DFT results

compound, symmetry, method, volume [Å³ per atom], observed
D03 Fe3Ga, -, GGA-PBEsol, 12, Fe3Ga (Pm-3m): volume 12.67 Å³/atom (diffraction)
SrZrNb2O8, No. 5, GGA-PBE, 13, -
Ta4V, No. 69, GGA-PBEsol, 17, -
Mg2SnS3, Immm, r²SCAN, 20, -
ordered CuTe0.5Se0.5, No. 156, MACE-MPA-0 (machine-learned potential), 23, -
ZnSnSb2, I-42d, PET-OMat-S (machine-learned potential), 33, -
TiAl2, No. 141, EAM (force field), 17, TiAl2 (Cmmm): volume 16.09 Å³/atom (diffraction)
NiSi, No. 59, GGA-PBEsol, 11, NiSi (Pnma): volume 12.10 Å³/atom (diffraction)